Calculated properties

Experiment gives CaF2 (Fm-3m) an optical gap of 11.11 eV (single crystal, synchrotron normal-incidence reflectance). fluorite CaF₂ was studied in mBJ, where its calculated band gap equals 10.39 eV. Within LDA, the (010) surface of CrNb₂CN₂ (Imm2) (6.5 Å thin film) is found to have a net magnetic moment of 0.38 μB per atom. A sheet of LaYGeI2 (R3m) (2 layers) was studied in LDA, where its cleavage energy equals 0.13 J/m². The (010) surface of YTlBr₄ (Cmmm) (20.9 Å thin film) was studied in PBEsol, where its surface energy equals 0.03 J/m².